DFT results

[PET-OMat-S (machine-learned potential)] InAl3PSbAs2 [Amm2, no. 38]: lowest optical phonon at the zone centre (negative if imaginary) = 32.43 cm⁻¹
[GGA-PBE] KYS2 [R-3m, no. 166], at p = 1 GPa: lattice constant a = 4.020 Å, lattice constant c = 21.85 Å, density = 3.131 g/cm³, mean distance to the nearest neighbour = 2.858 Å, shortest distance from K to its first shell of neighbours = 3.169 Å, longest distance from K to its first shell of neighbours = 3.169 Å; vs observed: KYS2 (α-NaFeO2 type, R-3m) at ambient pressure: a = 4.022, c = 21.85 Å
[r²SCAN] CdZnS2 [P3m1], -3% biaxial strain in the (0001) plane: energy relative to the unstrained cell = 14.97 meV/atom, mean in-plane stress, positive in tension = -3.685 GPa
[LDA] Sn2SbCl [P-6m2, no. 187]: elastic constant C44 = 25.04 GPa, Poisson's ratio (Hill average) = 0.361, longitudinal speed of sound in a polycrystal = 3.339 km/s, transverse speed of sound in a polycrystal = 1.556 km/s, elastic Debye temperature = 170.0 K
[GGA-PBEsol] AuAg12In3 [Pmmm, no. 47], under uniaxial strain of +1.6% in the [010] direction: volume = 17.5 Å³ per atom
[GGA-PBEsol] Pb2HfTiO6 [Pmm2, no. 25], ε_biax = +0.5% in the (001) plane: energy relative to the unstrained cell = 0.486 meV/atom, mean in-plane stress, positive in tension = 1.100 GPa
[HSE06@PBE] BaFCl [P4/nmm], on the lattice of BaFBr: calculated smallest direct gap = 6.904 eV
[GGA-PBE] cubic silver(I) oxide: volume = 18.5 Å³ per atom; vs observed: volume 17.98 Å³/atom (diffraction)
[GGA-PBE] TmFe6Si6 [Cmcm, no. 63]: formation energy = -0.49 eV per atom
[GGA-PBE] WMoS2Se2, sheet, +1.6% biaxial strain in its plane: energy relative to the unstrained cell = 7.188 meV/atom, mean in-plane stress, positive in tension = 2.281 N/m
[GGA-PBE] Ba2LaCu2NbO8 [P4/mmm, no. 123]: calculated band gap = 0.00 eV
[WC] BaSrHfTiO6 [F-43m, no. 216]: volume = 13.2 Å³ per atom